r2SCAN shifted to the HSE06 gap with spin–orbit coupling gives LiPb2Br4Cl in C2/m a long-wavelength index of refraction of 2.32, an electronic dielectric constant of 5.39, a refractive index n (λ = 589 nm) of 2.47, a birefringence in the long-wavelength limit of 0.057, a birefringence at 589 nm of 0.072 and a ν_d of 12.
r2SCAN shifted to the HSE06 gap predicts that RbPuO3Cl in P21/m has a long-wavelength index of refraction of 1.91, an electronic dielectric constant of 3.66, a refractive index n (λ = 589 nm) of 2.02, a birefringence in the long-wavelength limit of 0.112, a birefringence at 589 nm of 0.171 and a ν_d of 7.9.
r2SCAN+U shifted to the HSE06 gap predicts that Na3Ni(CO3)(PO4) in P21/m has a long-wavelength index of refraction of 1.59, an electronic dielectric constant of 2.53, a refractive index n (λ = 589 nm) of 1.61, a birefringence in the long-wavelength limit of 0.077, a birefringence at 589 nm of 0.080 and a ν_d of 59.
r2SCAN+rVV10 shifted to the HSE06 gap predicts that C13H17ClN4O3 in P-1 has a long-wavelength index of refraction of 1.80, an electronic dielectric constant of 3.23, a refractive index n (λ = 589 nm) of 1.87, a birefringence in the long-wavelength limit of 0.380, a birefringence at 589 nm of 0.501 and a ν_d of 11.
r2SCAN+rVV10 shifted to the HSE06 gap predicts that NaTaBr6 in R-3 has a long-wavelength index of refraction of 2.18, an electronic dielectric constant of 4.73, a refractive index n (λ = 589 nm) of 2.38, a birefringence in the long-wavelength limit of 0.018, a birefringence at 589 nm of 0.034 and a ν_d of 5.8.
Experimentally, MoSe2 (P63/mmc) has a refractive index of 4.22, an electronic permittivity of 17.1 (2H, in the basal plane, infrared reflectivity) and a size of the birefringence of 1.44 (layered, uniaxial, at 1550 nm, optically negative, spectroscopic ellipsometry). r2SCAN+rVV10 shifted to the HSE06 gap predicts that 2H-MoSe2 in P63/mmc has a long-wavelength index of refraction of 3.60, an electronic dielectric constant of 13.0, a refractive index n (λ = 589 nm) of 4.37, a birefringence in the long-wavelength limit of 0.749, a birefringence at 589 nm of 1.365 and a direct optical absorption onset E_onset at 1 μm⁻¹ of 1.82 eV.
r2SCAN+rVV10 shifted to the HSE06 gap gives RhH2F6 in C2/c a long-wavelength index of refraction of 1.68, an electronic dielectric constant of 2.84, a refractive index n (λ = 589 nm) of 1.76, a birefringence in the long-wavelength limit of 0.176, a birefringence at 589 nm of 0.233 and a direct optical absorption onset E_onset at 1 μm⁻¹ of 2.50 eV.
r2SCAN+rVV10 shifted to the HSE06 gap predicts that Hg2PBr in Pmma has a long-wavelength index of refraction of 2.64, an electronic dielectric constant of 6.97, a refractive index n (λ = 589 nm) of 3.10, a birefringence in the long-wavelength limit of 0.451, a birefringence at 589 nm of 1.076 and a direct optical absorption onset E_onset at 1 μm⁻¹ of 2.12 eV.